Simulation summary

As2 Se3 [P-3m1, no. 164] | rev-vdW-DF2 | volume: 23.6 Å³/atom [measured: As2 Se3 (P21/c): volume 25.93 Å³/atom (diffraction)]
intermetallic Co3Ni3Pt2 [R3m, no. 160] | BEEF-vdW | formation energy: 0.07 eV/atom
Al2 As1 In1 Sb2 [Cm, no. 8] | PET-OMat-S (machine-learned potential) (remark: without LO-TO splitting) | highest zone-center phonon: 325 cm-1
GaTaO4 (gallium tantalum oxide) [Cmmm, no. 65] | MS2 | computed smallest direct gap: 2.321 eV
Cu2 O3 S1 [P2_1/c, no. 14], -0.8% equibiaxial strain in (010) | DFT (r2SCAN) | computed smallest direct gap: 1.955 eV
InLiO2 (indium lithium oxide) [P6_3/mmc, no. 194] | DFT (PBEsol) | computed smallest direct gap: 1.915 eV
F4 Ge1 [I-43m, no. 217], pressurized to 2 GPa | HSE06+D3 | computed band gap: 7.92 eV
O2 S1 Tm2 [P-3m1, no. 164] | LDA (VWN) | density of states within about 0.2 eV of the Fermi level: 4.225 states/eV per atom | spin polarisation near the Fermi level: -98.77 % | largest spin moment on one atom: 1.755 μB
TaV2WTe8 (tantalum vanadium tungsten telluride) [Imm2, no. 44] | r2SCAN+rVV10 | density of states within about 0.4 eV of the Fermi level: 0.435 states/eV per atom | spin polarisation near the Fermi level: 26.75 % | largest spin moment on one atom: 1.385 μB
HgMgTe2 [P3m1] | DFT (PBEsol) | volume: 34.0 Å³/atom
Tl2Al2Se3Te [Pm] | HSE06+D3(BJ) | computed band gap: 1.24 eV
Al6 B1 Ga1 N8 [P3m1, no. 156], using the InAl6BN8 cell parameters | rev-vdW-DF2 | hole mass (harmonic mean over directions): 0.736 m_e
ZrTi3S8 [R-3m] | rVV10 | volume: 21.1 Å³/atom
Hf3MoSe6 [R-3] | SevenNet-l3i5 (machine-learned potential) | shear modulus (Hill average): 38.02 GPa | Young's modulus (Hill average): 96.68 GPa | elastic constant C11: 109.5 GPa | elastic constant C12: 45.46 GPa | elastic constant C13: 54.18 GPa | elastic constant C33: 108.7 GPa
Pt7NiGe4 (platinum nickel germanide) [C2/m, no. 12] | optPBE-vdW | computed band gap: 0.00 eV
ZrTa5Si4 (zirconium tantalum silicide) [P4/m, no. 83] | DFT (r2SCAN) | formation energy: -0.63 eV/atom
Hg6 S1 Se4 Te1 [C222, no. 21] | DFT (r2SCAN) | density: 7.752 g/cm³ | mean distance to the nearest neighbour: 2.648 Å | lattice constant a: 6.217 Å | lattice constant b: 18.59 Å | lattice constant c: 6.226 Å | mean distance from the Hg site to its 4 nearest neighbours: 2.693 Å
Nb4Zn3 [P6/mmm] | DFT (PBEsol) | elastic constant C33: 326.3 GPa | elastic constant C44: 86.82 GPa | Poisson's ratio (Hill average): 0.256 | longitudinal speed of sound in a polycrystal: 5.972 km/s | transverse speed of sound in a polycrystal: 3.421 km/s | elastic Debye temperature: 451.6 K
Ga1 In1 Se3 Te1 Zn1 [P1, no. 1], +1.2% uniaxial strain parallel to [100] | hybrid DFT (HSE06) | computed smallest direct gap: 1.954 eV | hole mass (harmonic mean over directions): 0.348 m_e | energy relative to the unstrained cell: 0.320 meV/atom | uniaxial stress, positive in tension: 0.424 GPa
intermetallic TaW4Cr4 [I4/mmm, no. 139] | hybrid DFT (HSE06) | volume: 14.1 Å³/atom
LiNbO3-type ZnSnO3 [R3c, no. 161], -0.75% equibiaxial strain in (11-20) | hybrid DFT (HSE06) | strain normal to the (11-20) plane: 0.631 %
As1 B2 Sb1 [P3m1, no. 156] | PET-MAD-S 1.6 (machine-learned potential) | volume: 15.9 Å³/atom
As2 B2 Ga1 Sb1 [Imm2, no. 44] | r2SCAN+rVV10 | formation energy: 0.09 eV/atom
RbLiMoO4 (rubidium lithium molybdenum oxide) [P31c, no. 159], +1% equibiaxial strain in (0001) | hybrid DFT (HSE06) (remark: doubtful) | electron effective mass: 4.02 m_e